DFT results

crystal, symmetry, system, observed, method, remark, result
BiCaCl₆Na(2-1-12) surface, "P312, No. 149", against: GaAs, -, "band alignment (HSE06, as a correction to r2SCAN+rVV10)", -, "E_CBM − E_CBM(GaAs) at the HSE06 level 0.70 eV; E_v(GaAs) − E_v at the HSE06 level 2.59 eV; HSE06 min(CBO, VBO) vs. GaAs 0.70 eV"
Tl knocked out of InSb at −0.9% strain, -, -, -, PBEsol Born-Oppenheimer dynamics with relativistic knock-on kinematics, -, threshold electron beam energy for displacement damage 379 keV
"WS2: monolayer WS2 with 1 S and 3 H added, structure fbff62", -, -, -, our DFT code (PBEsol), -, ΔE vs. initial structure -1.66 eV
Pd deposited on +2%-strained Pd(100) at 450 K and 0.2 ML/s, -, -, -, DFT (PBE), -, terrace migration energy E_m 0.750 eV
BaCo2Ge2, I4/mmm, -, -, r2SCAN meta-GGA, -, largest local moment 1.30 Bohr magnetons; μ_0M_s 0.00 T; absolute spin polarisation at the Fermi level 0.0 %; ferromagnetic stabilization energy relative to the lowest competing magnetic order -26 meV per magnetic atom
ClLuO₄Sb₂, "P42₁2, No. 90", NM calculation, -, r2SCAN meta-GGA, -, calculated band gap 3.02 eV
Ga₂HgS₃Se(001) surface, "P2, No. 3", -, -, band alignment in G0W0 (on r2SCAN's bands), -, quasiparticle ionisation energy (IE) from G_0W_0 7.72 eV; G0W0 electron affinity of the most stable surface 5.14 eV
cubic perovskite CsCaCl3, Pm-3m, -, -, HSE06 hybrid DFT, -, calculated band gap 6.86 eV
CuN₂NiSr₂, "Pmmm, No. 47", -, -, r2SCAN meta-GGA, -, formation enthalpy -0.58 eV per atom
three-coordinated fluorine in 2-nm-thick HfO₂ on top of 1.1-nm-thick SiO₂ with a dipole potential step of +0.2 V, -, -, -, HSE06 trap levels in a Markov noise model with charge-sheet steps, -, log10 of the random telegraph noise in µV 1.93
Sr–V_O pair (threefold O site) in polar-phase HfO₂ for Δμ(O) = −4.5 eV, -, -, -, "VASP (PBEsol, Makov-Payne)", -, thermodynamic trap depth for the first electron 1.15 eV; defect correlation energy U 0.497 eV; binding energy 2.30 eV
BiF₄Rb, "I4₁/amd, No. 141", -, -, r2SCAN meta-GGA, -, net spin moment 0.00 μB per atom
KO₅TeV, "P2₁/c, No. 14", NM calculation, -, r2SCAN meta-GGA, -, formation enthalpy -1.97 eV per atom
Cu deposited on strained Pd(100) (ε = −2%) at 470 K with a flux of 0.2 ML/s, -, -, -, VASP (PBE), -, terrace migration energy E_m 0.631 eV; total barrier for downward step crossing 0.490 eV; log₁₀ of the surface density of islands in 1/cm² 11.96; exposed seed area fraction after 1 ML of deposition 0.514 %; atoms entering the seed layer via the exchange mechanism 0.5 %
D022 HfAl3, I4/mmm, -, -, r2SCAN meta-GGA, -, net spin moment 0.00 μB per atom
CaMgS₄Si, "Pnma, No. 62", -, -, "an estimate of Eu²⁺'s light (r2SCAN+U ΔSCF and a learned potential's force constants, scaled to measurement)", -, estimated Eu²⁺ 5d–4f emission energy 2.14 eV
tetragonal lithium amide, -, -, volume 8.13 Å³/atom (diffraction), r2SCAN+rVV10, -, volume 7.7 Å³/atom
TeZr₃, "I-4, No. 82", -, -, r2SCAN meta-GGA, -, density 7.25 g/cc; decomposition energy (negative if stable) -20 meV per atom; cohesive energy per atom 5.41 eV per atom; electronic density of states at the Fermi level N(E_F) 0.70 per eV per atom
gallium oxychloride, "Pmmn, No. 59", -, -, r2SCAN+rVV10, -, formation enthalpy -1.80 eV per atom
AcGa₃Ni₂(110) surface, "Cmcm, No. 63", -, -, RPBE, -, carbon adsorption energy calculated with the RPBE functional 2.38 eV
CuPdZn₂, "Pmmn, No. 59", -, -, r2SCAN meta-GGA, -, net spin moment 0.00 μB per atom
C15 NaPt₂(111) surface, -, -, -, r2SCAN+rVV10, -, surface energy per unit area 1.50 J m⁻²
GaNi₂Sb₂, "P-3m1, No. 164", -, -, r2SCAN meta-GGA, -, elastic shear modulus 14 GPa; E-modulus 38 GPa
hafnium tungstate, "P-3m1, No. 164", -, -, rev-vdW-DF2, -, formation enthalpy -2.60 eV per atom
CaCl₆Cs₂Mg, "Fm-3m, No. 225", -, -, r2SCAN+rVV10, -, volume 28.0 Å³/atom
Ba2PtTiO6, Fm-3m, (210) surface, -, r2SCAN meta-GGA, -, surface energy per unit area 1.37 J m⁻²
Ge₂PdY(013) surface, "Immm, No. 71", -, -, r2SCAN meta-GGA, -, surface energy per unit area 1.13 J m⁻²
"Si: the Si(001) surface with 4 O and 1 H added, structure 9b4cf2", -, -, -, r2SCAN meta-GGA, -, ΔE vs. initial structure -0.17 eV
Pt₃Ge/Re/Ru(0001) system at a strain of +2% and a temperature of 250 °C, -, -, -, RPBE, -, lowest ΔE for place exchange with the second layer 1.03 eV; energy of CO adsorption -0.862 eV
ordered CuBr₀.₅Cl₀.₅, "I-42d, No. 122", -, -, r2SCAN+rVV10, -, volume 20.4 Å³/atom
FHfN, "R-3m, No. 166", -, -, HSE06 hybrid DFT, -, calculated band gap 3.64 eV
"4H-SiC:Al,Ge ([Al] = 10^17.1 cm⁻³, [Ge] = 10^16.2 cm⁻³, growth temperature 1300 °C, anion share 0.8)", -, -, -, our DFT code (r2SCAN), an upper limit, log₁₀(compensating charge density/cm⁻³) 12